MnNi5Cu6 (Immm, orthorhombic) by SevenNet-0 (machine-learned potential) -> formation energy per atom 0.03 eV per atom
AuAgS4 (P2/c) by SCAN (remark: doubtful: it includes the strain energy of another functional's geometry) -> formation energy per atom -0.11 eV per atom
Ti2Te3 (R-3, rhombohedral), -3% equibiaxial strain in (10-10) by hybrid DFT (HSE06) -> average volume per atom 23.7 A^3/atom
YNbO4 (P-4m2, tetragonal) by rev-vdW-DF2 (remark: doubtful: it includes the strain energy of another functional's geometry) -> formation energy per atom -3.13 eV per atom
LaBi3Mo4N12 (C2, monoclinic) by PET-OMAD-S (machine-learned potential) -> average volume per atom 16.0 A^3/atom
KAg3ZrSe2S2 (Cmm2, orthorhombic), +3% equibiaxial strain in (001) by hybrid DFT (HSE06) -> a-axis lattice constant 8.951 angstrom, b-axis lattice constant 9.676 angstrom, c 6.244 angstrom, crystallographic density D_x 4.152 g/cm3, average nearest-neighbour interatomic distance 2.598 angstrom, shortest Se nearest-neighbour distance 2.543 angstrom
L12 NbRu3, -2.4% axial strain in the [110] direction by PET-OMat-S (machine-learned potential) -> average volume per atom 14.7 A^3/atom
CuTi4Al5 (P4/mmm) by DFT (r2SCAN) -> crystallographic density D_x 4.197 g/cm3, average nearest-neighbour interatomic distance 2.745 angstrom, a-axis lattice constant 2.831 angstrom, c 19.25 angstrom, average nearest-neighbor distance at the 12-coordinate Cu site 2.654 angstrom
δ-Ni2Si, -1.5% equibiaxial strain in (100) by hybrid DFT (HSE06) -> average volume per atom 10.6 A^3/atom [measured: unstrained Ni2Si (Pnma): volume 10.92 Å³/atom (diffraction)]
CaRh3Ge2 (P6/mmm) by WC (remark: doubtful) -> electronic density of states near the Fermi level (within about 0.2 eV) 0.326 states/eV per atom
WCo2Pt (I-4m2, tetragonal), non-spin-polarized by DFT (PBEsol) -> average volume per atom 12.5 A^3/atom
C6HBr2N3O6 (C2, monoclinic), under 1.5 GPa pressure by DD-RSH-CAM -> calculated band-gap energy 4.67 eV
C2H12Tl2N2 (P21/c) by rVV10 (remark: doubtful) -> electron effective mass 1.10 m_e
YRh2GeP (I4mm) by hybrid DFT (HSE06) -> average volume per atom 16.2 A^3/atom
Sc4RhCu2In (R-3m, rhombohedral) by PET-OMat-S (machine-learned potential) -> Hill shear modulus 36.50 GPa, E_VRH 96.50 GPa, C11 141.4 GPa, C12 75.27 GPa, C13 52.63 GPa, C33 169.2 GPa
Y2CuZn4Ga3 (P-4m2, tetragonal), (100) biaxial strain, ε_∥ = +2%, ε_⊥ = 0 by DFT (r2SCAN) -> electronic density of states near the Fermi level (within about 0.2 eV) 0.332 states/eV per atom, strain energy per atom 9.262 meV/atom, mean biaxial stress (tension positive) 3.969 GPa
MgPdAu6 (I4/mmm, tetragonal), (001) biaxial strain, ε_∥ = -2.4%, ε_⊥ = 0 by DFT (PBEsol) -> electronic density of states near the Fermi level (within about 0.2 eV) 0.291 states/eV per atom, mean biaxial stress (tension positive) -9.472 GPa
CoNi7 (I4/mmm, tetragonal) by DFT (r2SCAN) -> electronic density of states near the Fermi level (within about 0.2 eV) 1.145 states/eV per atom, spin polarization near the Fermi level -76.66 %, highest spin moment of any atom 1.919 μB
NbTa2Pt2Al4 (C222), at 4 GPa by hybrid DFT (HSE06) -> calculated band-gap energy 0.00 eV
In2SeS (P-6m2, hexagonal), +1% equibiaxial strain in (0001) by r2SCAN+D3(BJ) -> hole eff. mass (directional harmonic avg.) 0.251 m_e, strain energy per atom 1.542 meV/atom, mean biaxial stress (tension positive) 0.891 GPa
C6H6O7 (P2_12_12_1, orthorhombic) by rVV10 -> hole eff. mass (directional harmonic avg.) 8.077 m_e
PoSe2 (C2/m, monoclinic) by mTASK -> calculated band-gap energy 1.15 eV
Po3AsP (P2/c), +2.25% biaxial strain in the (100) plane by r2SCAN+D3(BJ) -> distance from P to its farthest first-shell neighbor 3.251 angstrom
KAlSiO4 (I-4, tetragonal) by DFT (LDA) -> hole eff. mass (directional harmonic avg.) 2.572 m_e
CrRhPd6 (P4/mmm, tetragonal) by DFT (PBEsol) (remark: doubtful) -> average volume per atom 14.2 A^3/atom
Ti4MoRh3 (P4/mmm, tetragonal) by DFT (r2SCAN) -> crystallographic density D_x 8.241 g/cm3, average nearest-neighbour interatomic distance 2.660 angstrom, a-axis lattice constant 3.131 angstrom, c 12.26 angstrom, average nearest-neighbor distance at the 14-coordinate Rh site 2.870 angstrom
RbSeO2F (P2_1/m, monoclinic) by SevenNet-0 (machine-learned potential) -> Hill shear modulus 6.54 GPa, E_VRH 16.24 GPa, Voigt-Reuss-Hill Poisson ratio ν_VRH 0.243, polycrystalline P-wave velocity 2.456 km/s, polycrystalline transverse sound velocity 1.432 km/s, Debye temperature from elastic constants 167.6 K
C14H14Cl2N2OZn (P-1, triclinic) by rVV10 (remark: doubtful: the cell isn't fully relaxed) -> hole eff. mass (directional harmonic avg.) 2.003 m_e
MgAs4O8 (P-1, triclinic) by SevenNet-0 (machine-learned potential) (remark: doubtful: it includes the strain energy of another functional's geometry) -> formation energy per atom -1.31 eV per atom
ZrAuGa (P-6m2, hexagonal) by DFT (PBEsol) -> a-axis lattice constant 4.329 angstrom, c 6.676 angstrom, crystallographic density D_x 10.97 g/cm3, average nearest-neighbour interatomic distance 2.656 angstrom
PbMgSn2Se4 (Cmmm, orthorhombic) by WC -> average volume per atom 25.4 A^3/atom
Li2AgAuSb4 (P1, triclinic) by DFT (PBEsol) -> calculated band-gap energy 0.00 eV